| Compound | Symmetry | Method | Volume [Å³ per atom] | measured |
|---|---|---|---|---|
| alpha-CsSnI3 | Pm-3m | GGA-PBE | 50.1 | CsSnI3 (Pnma): volume 43.59 Å³/atom (300 K, diffraction) |
| ilmenite cadmium metastannate | - | SevenNet-0 (machine-learned potential) | 13.6 | - |